First-principles data

compound	symmetry	case	method	remark	calculated band gap [eV]	experimental value
NiB4	R-3m, #166	-	OFR2	-	0.00	-
Zr2Al3	Fdd2	-3% biaxial strain in the (001) plane	LAK	-	0.00	-
CrAl	Fd-3m, #227	+3% biaxial strain in the (110) plane, other dimensions held	PBEsol+DMFT	-	0.00	-
elemental fluorine	R-3m, #166	-	DD-RSH-CAM	-	14.15	-
Cd4HgTe2Se3	Cm, #8	-1.5% biaxial strain in the (100) plane	GGA-PBEsol	-	0.00	-
alpha-tetrathiafulvalene (C6H4S4)	P21/c, #14	at 4 GPa	DFT-LDA	-	0.79	-
gold monoselenide	I4/m, #87	-	SCAN	-	0.00	AuSe (β, C2/m): band gap 0.7 eV (bulk)
Mg3Al2Se6	R3, #146	-	rSCAN	-	2.70	-
RhCu7	P-6m2	-	r²SCAN	-	0.00	-
Hf4AuZnC2	P-6m2, #187	-	GGA-PBEsol	-	0.00	-
C26H8Br2F14N2O4	P-1	-	evGW0@r²SCAN	-	3.88	-
RhPtAg2Al4	P4mm, #99	-	HSE	-	0.00	-
Ti2V3Cu	R-3m, #166	-	HSEsol	-	0.00	-
MgLa2SiO6	R-3, #148	-	DFT-LDA	-	3.97	-
K3AlF6	Fm-3m	+2% biaxial strain in the (001) plane	GW (G0W0@r²SCAN)	-	10.39	-
wurtzite CdS	P63mc	-	LDA (VWN)	-	0.94	band gap 2.45 eV (wurtzite, direct)
Hf6RuRh	I4/mmm, #139	-	HSE	-	0.00	-
HfTa3W4	P4/mmm	-	r²SCAN	-	0.00	-
Zr3Pt2Si4	C2/m, #12	+0.75% biaxial strain in the (010) plane	DFT-LDA	-	0.00	-
cubic yttrium sesquioxide	Ia-3, #206	-	HSE	-	5.66	band gap 5.6 eV (approximate value)
Y2AlCo3	R-3m	-	DFT-LDA	-	0.00	-
Ba5SrTi4O14	Amm2	-	GGA-PBEsol	-	1.91	-
Na2Lu2SbCl5	I4/mmm, #139	at 1 GPa	HSE06+D3(BJ)	-	0.88	-
C4H9N5	C2/c, #15	-1% biaxial strain in the (001) plane	HSE06+D3	-	6.98	-
MnCr2GeS6	R3	R3 order with 100% unlike pairs	HSE	-	1.07	-
C18H22Al2O4Se2	P-1, #2	at 2 GPa	TASK	-	4.22	-
Mn2RhSe4	C2/m, #12	spins up-up-down	N12	doubtful: it relaxed to a cell whose proportions differ from the given one's by over 8%	0.00	-
CaAu5Si2	Immm, #71	-0.5% uniaxial strain along [010]	HSE	-	0.00	-
MgLa4Ag2Zn	R-3m, #166	-0.5% uniaxial strain along [0001]	r²SCAN+D3(BJ)-ATM	-	0.00	-
C3I3As3	R-3c, #167	at 3 GPa	optB86b-vdW	-	1.07	-
VNi3Se4	P-42m	-	HSEsol	-	0.00	-
calcium thioaluminate	I422, #97	-	HSE	-	4.67	CaAl2S4 (Fddd): band gap 4.83 eV (single crystal, 13 K, optical absorption)